When Al7 O48 Ru1 Si16 (space group P1) is calculated with r2SCAN+rVV10, the theoretical band gap is 1.70 eV.

We ran DFT-HSE06 on Na4Cu2Te2S (space group Cmcm) and found that its theoretical band gap is 2.97 eV.

We ran DFT-r2SCAN on Pd7Se4 (space group P21212) and found that its theoretical band gap is 0.00 eV.

When Cd1 Mg4 Te5 (space group I-4) is calculated with an optimally tuned hybrid with spin-orbit coupling, the theoretical band gap is 3.43 eV.

When Rb3 S32 Ta3 W13 (space group P-6m2) is calculated with DFT-HSE06, the theoretical band gap is 2.21 eV.

When wurtzite lithium fluoride (space group P6_3mc) is calculated with DFT-HSE06, the theoretical band gap is 10.02 eV. As measured, LiF (Fm-3m) has a band gap of 13.6 eV (direct, at zone centre).

When N3 Sb1 Si3 (space group P6_3mc) is calculated with DFT-HSE06, the theoretical band gap is 2.39 eV.

When ScVO4 (scandium orthovanadate) (space group P-1) is calculated with DFT-HSE06, the theoretical band gap is 3.78 eV. In the lab, ScVO4 (I41/amd) shows an optical gap of 3.49 eV (77 K, lowest band of the luminescence excitation spectrum).

When Co1 Li1 O8 V4 (space group Imm2) is calculated with r2SCAN+U, the theoretical band gap is 0.18 eV.

We ran DFT-HSE06 on Ba2 Na1 S4 Si1 Sr2 (space group I-4) and found that its theoretical band gap is 2.12 eV.

When Be1 Hg1 Te2 (space group Pna2_1) is calculated with G0W0 with spin-orbit coupling, the theoretical band gap is 1.87 eV.

When B2 Mo2 Si1 (space group I-4m2) is calculated with DFT-r2SCAN, the theoretical band gap is 0.00 eV.

We ran DFT-HSE06 on Mo2 Te6 W1 (space group Pmn2_1) and found that its theoretical band gap is 0.00 eV.

When O64 Ru1 Zr31 (space group P-42m) is calculated with DFT-HSE06, the theoretical band gap is 3.44 eV.

We ran DFT-HSE06 on Bi1 Hg2 K12 Te5 (space group R3m) and found that its theoretical band gap is 1.63 eV.

When PbNiO3 (lead nickelate) (space group R-3) is calculated with DFT-HSE06, the theoretical band gap is 1.47 eV.